Task: estimate the HSE result for Zr$_3$Hf$_3$N$_8$ (Imm2).
Answer: calculated electronic band gap 1.75 eV

Q: What does r²SCAN give for CdZnO$_2$ (Pmc2$_1$) (+0.75% biaxial strain in the (010) plane)?
A: The calculated electronic band gap is 0.44 eV.

Experimentally, unstrained Nb2O5 (Pbam) has a band gap of 3.35 eV (powder, diffuse reflectance).
Q: What does r²SCAN give for Nb$_2$O$_5$ (niobium pentoxide) (Pmmn) (+2.25% biaxial strain in the (010) plane)?
A: The calculated electronic band gap is 2.81 eV.

Q: What does HSE give for Na$_2$TaNbO$_6$ (P4/mmm)?
A: The calculated electronic band gap is 3.01 eV.

Task: estimate the GW (G₀W₀@PBE) result for B$_2$SbP (P$\bar{4}$m2).
Answer: calculated electronic band gap 1.13 eV

In the lab, V2O5 (Pmmn) shows a band gap of 2.4 eV.
Q: What does HSE give for δ-V2O5 (C2/c)?
A: The calculated electronic band gap is 2.52 eV.

Task: estimate the LDA result for matlockite-type CaFCl (at 2.5 GPa).
Answer: calculated electronic band gap 5.31 eV

When Ta2N (hexagonal, P63/mmc) is measured, the band gap is 0 eV (metallic, no gap).
Task: estimate the LDA result for Ta$_2$N (ditantalum nitride) (R$\bar{3}$m).
Answer: calculated electronic band gap 0.00 eV

Q: What does WC give for a 2D form of NiO$_2$ (nickel dioxide) (+1.5% biaxial strain in its plane)?
A: The calculated electronic band gap is 1.14 eV.

As measured, BaFe4Sb12 (Im-3) has a band gap of 0 eV (filled skutterudite, a metal, no gap).
Task: estimate the RPBE result for BaFe$_4$Sb$_{12}$ (Im$\bar{3}$).
Answer: calculated electronic band gap 0.00 eV

Q: What does r²SCAN give for Sr2HfSnO6 (P4/mmm) (at 16 GPa)?
A: The calculated electronic band gap is 4.24 eV.

In experiments on unstrained SnO (P4/nmm), the band gap is 0.7 eV (indirect, approximate).
Q: What does PBE+D3 give for alpha-tin monoxide (P4/nmm) (-2.4% biaxial strain in the (001) plane)?
A: The calculated electronic band gap is 0.00 eV.

Task: estimate the PBE0@PBE result for GaAlSb$_2$ (P3m1) (-0.75% uniaxial strain along [11-20]).
Answer: calculated electronic band gap 1.58 eV

Measurements on unstrained PbO (α-PbO litharge, tetragonal, P4/nmm) find a band gap of 1.92 eV.
Task: estimate the r2SCAN+D3(BJ) result for tetragonal lead(II) oxide (-1.5% biaxial strain in the (001) plane).
Answer: calculated electronic band gap 1.42 eV

Task: estimate the LDA result for a sheet of SnS2.
Answer: calculated electronic band gap 1.43 eV

Q: What does GW (G₀W₀@PBE) give for CuSbPCl (P3m1)?
A: The calculated electronic band gap is 0.60 eV.